Computed values

| Crystal | Symmetry | Case | measured | Method | Remark | Result |
|---|---|---|---|---|---|---|
| V5Ta2 | I4/mmm | - | - | GGA-PBEsol | - | lowest optical phonon at the zone centre (negative if imaginary) 48.25 cm⁻¹ |
| AuBaH3 | R3m | - | - | GGA-PBEsol | - | elastic Debye temperature 188.5 K |
| InGa2BSb3P | Cm | +1% biaxial strain in the (010) plane | - | r²SCAN | - | lowest optical phonon at the zone centre (negative if imaginary) 37.65 cm⁻¹ |
| ZnRh2Ti | P4/mmm | - | - | LDA (VWN)+SOC | - | density of states within about 0.2 eV of the Fermi level 0.310 states/eV per atom; mean Fermi velocity 2.492 10⁵ m/s |
| NaRb2P | P63/mmc | - | - | DD-RSH-CAM | - | computed band gap 1.16 eV |
| AgNa2RbS2 | Pnnm | - | - | GGA-PBEsol | - | volume 27.4 Å³ per atom |
| MoTiZr | P3m1 | - | - | GGA-PBEsol | - | elastic Debye temperature 274.0 K |
| InWV2 | P4/mmm | - | - | HISS | doubtful: a missing or small moment may come from starting with too little spin, or none; without LO-TO splitting | top optical phonon 294 cm⁻¹ |
| SnPd8Ge | C2/m | - | - | GGA-PBEsol | - | bulk modulus 164 GPa |
| Zn2Cd2Mg2Te5S | C2 | - | - | SevenNet-0 (machine-learned potential) | - | shear modulus (Hill average) 12.55 GPa; Young's modulus (Hill average) 34.08 GPa; Poisson's ratio (Hill average) 0.358; longitudinal speed of sound in a polycrystal 3.461 km/s; transverse speed of sound in a polycrystal 1.627 km/s; elastic Debye temperature 172.9 K |
| InP | - | - | volume = 25.03 Å³/atom (diffraction) | r²SCAN | - | volume 25.8 Å³ per atom |
| BiLiSr | I41md | - | - | LDA | doubtful: it includes the strain energy of another functional's geometry | energy of formation -0.78 eV per atom |
| K2NaZnF6 | Fm-3m | - | - | SevenNet-0 (machine-learned potential) | - | volume 15.1 Å³ per atom |
| Ga2ZnSe4 | P-42m | with the lattice vectors of ZnIn2Se4 | unstrained Ga2ZnSe4 (phase not stated): band gap = 2.2 eV (298 K, approximate; structure uncertain) | HSE | - | computed band gap 1.55 eV |
| AlInEuGe2 | P3m1 | - | - | GGA-PBEsol | - | volume 23.0 Å³ per atom |
| In3Al2P4Sb | R3m | - | - | HSE | - | computed band gap 0.29 eV |
| AlBNP | Pmm2 | - | - | GGA-PBEsol | - | lowest optical phonon at the zone centre (negative if imaginary) 265.0 cm⁻¹ |
| ZnMg3S4 | P-43m | - | - | r²SCAN | - | lowest optical phonon at the zone centre (negative if imaginary) 110.0 cm⁻¹; mean electronic relative permittivity 4.130; long-wavelength refractive index (mean over directions) 2.032; birefringence (extraordinary less ordinary index) 0.000 |
| HgCd3Sb4As4 | R3m | +4.5% biaxial (0001) strain at constant perpendicular cell length | - | r²SCAN | doubtful | energy relative to the unstrained cell 25.18 meV/atom |
| Pt3Ni2Au | P4/mmm | - | - | SevenNet-0 (machine-learned potential) | - | shear modulus (Hill average) 47.68 GPa; Young's modulus (Hill average) 132.4 GPa; elastic constant C11 352.4 GPa; elastic constant C12 101.2 GPa; elastic constant C13 169.9 GPa; elastic constant C33 220.4 GPa |
| Y6P3TeS2 | C2/m | strained +1.12% in shear between [100] and [010] | - | PET-OMAD-S (machine-learned potential) | without LO-TO splitting | top optical phonon 357 cm⁻¹ |
| Rb2GeF4Br2 | I4/mmm | under biaxial strain of +2.25% in the (100) plane | - | B3PW91 | - | computed smallest direct gap 5.782 eV |
| WV4Zr | F-43m | - | - | PET-OMat-S (machine-learned potential) | - | energy of formation 0.00 eV per atom |
| GaRh2Mn | Fm-3m | +1.5% strain along the [001] axis, no transverse cell relaxation | - | r²SCAN | - | lowest optical phonon at the zone centre (negative if imaginary) 177.5 cm⁻¹ |
| CsSiSe3 | P-1 | - | - | GGA-PBEsol | - | static permittivity 11.6 |
| Zn2Cu4SiGeS8 | Pm | - | - | HSE | - | computed smallest direct gap 2.134 eV |
| epsilon-InSe | P-6m2 | +1.5% uniaxial strain along [11-20] | unstrained InSe (P-6m2): band gap = 1.31 eV (4 K, near-band-edge photoluminescence peak) | HSE06+D3 | - | computed smallest direct gap 1.104 eV; energy relative to the unstrained cell 1.210 meV/atom; uniaxial stress, positive in tension 0.862 GPa |
| AlSiS | R-3m | at 1 GPa | - | PBE0 | - | computed band gap 2.11 eV |
| ReSeS | P2/m | - | - | rVV10 | - | energy of formation -0.39 eV per atom |
| Au2MgBa | R-3m | - | - | GGA-PBEsol | - | lowest optical phonon at the zone centre (negative if imaginary) 68.93 cm⁻¹ |
| ZnPt3CaSr | R3m | uniaxial [1-100] strain of -0.75% | - | MACE-MPA-0 (machine-learned potential) | - | lowest optical phonon at the zone centre (negative if imaginary) 72.69 cm⁻¹ |
| CsMg4PAs2 | P4/mmm | - | - | optPBE-vdW | - | lowest optical phonon at the zone centre (negative if imaginary) 42.80 cm⁻¹ |